DFT-PBEsol gives tetragonal CoLa2GeO6 (P4/mmm) a theoretical electronic band gap of 0.00 eV.

DFT (LDA) predicts that Ga2AlN3 (P3m1) has a theoretical electronic band gap of 2.36 eV. Experimentally, Ga2AlN3 (alloy, P63mc) has a band gap of 4.09 eV (film, photoluminescence peak).

rSCAN predicts that tetragonal SnTiSr2O6 (P4/mmm) (external pressure of 3 GPa) has a theoretical electronic band gap of 3.35 eV.

DFT-PBEsol gives ZrNF (F-43m) (+1% uniaxial strain along [001], other dimensions held) a theoretical electronic band gap of 3.10 eV.

PBE0@PBE predicts that ilmenite-type SnMgO3 (R-3) has a theoretical electronic band gap of 5.12 eV. In the lab, SnMgO3 (phase not stated) shows an optical gap of 3.38 eV (film, direct allowed, spray-deposited from 1:1 Mg:Sn solution, annealed at 500 C, Tauc plot).

PBE0@PBE gives orthorhombic RbOH (Cmcm) ((001)-plane biaxial strain: +2%, cell clamped out of plane) a theoretical electronic band gap of 5.23 eV.

MS2 predicts that monoclinic InRbBr4 (P2_1/c) has a theoretical electronic band gap of 2.43 eV.

r2SCAN+D3(BJ)-ATM gives rhombohedral HfSSe (R3m) ([1-100] axis strained uniaxially by -1%) a theoretical electronic band gap of 0.55 eV.

HSE06@PBE gives rhombohedral AlGaIn2O6 (R3) (external pressure of 6 GPa) a theoretical electronic band gap of 4.00 eV.

LAK predicts that tetragonal AlRu2Ta (P4/mmm) has a theoretical electronic band gap of 0.00 eV.

DFT-PBEsol predicts that tetragonal TiAl2BaO6 (P4/mmm) has a theoretical electronic band gap of 0.39 eV.

DFT-PBEsol gives orthorhombic WTa (Cmmm) (constrained to the HfW lattice) a theoretical electronic band gap of 0.00 eV.